Calculated properties

We ran LDA on ordered Sn0.25Si0.75 [P21/m] (fixed GeSi3 cell) and found that its computed band gap is 0.00 eV.

When TaWMo2 [P2/m] ((001) biaxial strain, ε = +2%) is calculated with EAM (force field), the volume is 16.6 Å³ per atom.

When strontium zirconate [Imma] is calculated with PET-OMat-S (machine-learned potential), the volume is 14.2 Å³ per atom. As measured, SrZrO3 (Pnma) has a volume of 13.79 Å³/atom (diffraction).

When NbGa3 [I4/mmm] (at 10 GPa) is calculated with PBE, the density of states within about 0.2 eV of the Fermi level is 0.152 states/eV per atom and the mean Fermi velocity is 3.645 10⁵ m/s.

When VFeNi6 [Fm-3m] is calculated with PET-OMat-S (machine-learned potential), the volume is 11.1 Å³ per atom.

We ran r²SCAN on Y2Sc2AlInN6 [P2/m] ((001) biaxial strain, ε = -4.5%) and found that its longest distance from N to its first shell of neighbours is 2.336 Å and its strain normal to the (001) plane is 2.190 %.

We ran PBE on SrCr2Ga3 [Cmcm] and found that its energy of formation is -0.04 eV per atom.

When MoPtSi [I4mm] (fixed MoGeSi cell) is calculated with PBEsol, the mean distance to the nearest neighbour is 2.594 Å and the mean distance from the Pt site to its 10 nearest neighbours is 2.664 Å.

When wurtzite AlN [P63mc] (+1% uniaxial strain along [0001]) is calculated with r²SCAN, the mean electron mass is 0.31 electron masses.

We ran PBE on Li2TaNbS6 [R3] and found that its volume is 19.5 Å³ per atom.

We ran PBEsol on zinc sulfide [P63/mmc] and found that its density is 5.047 g/cm³, its mean distance to the nearest neighbour is 2.521 Å, its lattice constant a is 3.567 Å, its lattice constant c is 5.818 Å and its shortest distance from Zn to another atom is 2.521 Å. Experimentally, ZnS (wurtzite 2H, P63mc) has a density of 4.084 g/cm³ (X-ray density).

When Be3MgS2Se2 [R3m] is calculated with PET-OMat-S (machine-learned potential), the energy of formation is -0.93 eV per atom.

We ran PET-OMat-S (machine-learned potential) on ZrO2 [P42/nmc] and found that its elastic constant C44 is 18.50 GPa, its Poisson's ratio (Hill average) is 0.345, its longitudinal speed of sound in a polycrystal is 6.464 km/s, its transverse speed of sound in a polycrystal is 3.144 km/s and its elastic Debye temperature is 465.1 K. Measurements on it find a Poisson's ratio of 0.31 (298 K, partially stabilised with 3 mol% Y2O3). Measurements on ZrO2 (phase not stated) find a longitudinal speed of sound of 7020 m/s (ceramic, sample density 5.70 g/cm3) and a transverse speed of sound of 3660 m/s (ceramic, sample density 5.70 g/cm3).

When SrLaZnNbO6 [F-43m] is calculated with r²SCAN, the computed band gap is 3.06 eV.

We ran PBEsol on A-type yttrium oxide (strained +3% in shear between [11-20] and [0001]) and found that its lowest optical phonon at the zone centre (negative if imaginary) is 139.3 cm⁻¹ and its mean electronic relative permittivity is 4.504. Measurements on unstrained Y2O3 (Ia-3) find an electronic permittivity of 3.64.

We ran PET-MAD-S 1.6+D3(BJ) (machine-learned potential) on rubidium tin bromide [Pm-3m] ((111) biaxial strain, ε = +1%) and found that its volume is 38.5 Å³ per atom.

When GeSi4 [R-3m] is calculated with GFN1-xTB (tight binding), the volume is 22.4 Å³ per atom.

We ran PET-MAD-S 1.6 (machine-learned potential) on ordered NbAs0.25P0.75 [Cm] ((100) biaxial strain, ε = -0.8%) and found that its energy relative to the unstrained cell is 1.858 meV/atom and its mean in-plane stress, positive in tension is -2.365 GPa.

When MgZnGe2O6 [R3] ((0001) biaxial strain, ε = -1%) is calculated with HSE06@PBE, the computed band gap is 5.05 eV.

We ran LDA on MoVSe4 [P-6m2] ((0001) biaxial strain, ε = -0.75%) and found that its largest spin moment on one atom is 0.656 μB.

We ran LAK on In5N2As3 [C2] and found that its volume is 23.5 Å³ per atom.

We ran rSCAN on fcc silver (at p = 3 GPa) and found that its density of states within about 0.2 eV of the Fermi level is 0.252 states/eV per atom and its mean Fermi velocity is 14.86 10⁵ m/s.

We ran PBE0 on cesium hexafluorotitanate [P-3m1] ((0001) biaxial strain, ε = -0.75%) and found that its computed smallest direct gap is 7.945 eV.

When cubic potassium antimonide [Fm-3m] (fixed K3Bi cell) is calculated with LDA, the computed band gap is 0.84 eV. Measurements on K3Sb (cubic, Fm-3m) find a band gap of 1.4 eV (p-type).

We ran LDA on VMnZn6 [P4/mmm] ((001) biaxial strain, ε = -1.6%) and found that its volume is 12.3 Å³ per atom.

We ran PBE on W2MoGeSi5 [Cm] (uniaxially strained by -2% along [010]) and found that its energy relative to the unstrained cell is 7.635 meV/atom and its uniaxial stress, positive in tension is -8.783 GPa.

We ran r²SCAN on ordered Ge0.625Si0.375 [Pmm2] (uniaxially strained by -1.5% along [100]) and found that its longest distance from Ge to its first shell of neighbours is 2.449 Å and its mean transverse strain is 0.272 %.

When In2Ga3As5 [R3m] is calculated with LDA, the volume is 24.6 Å³ per atom.

We ran PBE on ordered HgS0.5Se0.5 [P3m1] ((0001) biaxial strain, ε = -1%) (remark: without LO-TO splitting) and found that its top optical phonon is 229 cm⁻¹.

We ran r²SCAN on SrPbTi2O6 [I-42m] and found that its energy of formation is -3.03 eV per atom.

When TiSnSi2O8 [P-4m2] is calculated with SevenNet-0 (machine-learned potential), the lowest optical phonon at the zone centre (negative if imaginary) is -106.9 cm⁻¹.

When InGaS2 [P-6m2] (+4.5% biaxial strain in the (0001) plane, other dimensions held) is calculated with PBE+D3(BJ), the mean distance to the nearest neighbour is 2.490 Å, the shortest distance from In to its first shell of neighbours is 2.540 Å and the longest distance from In to its first shell of neighbours is 2.810 Å.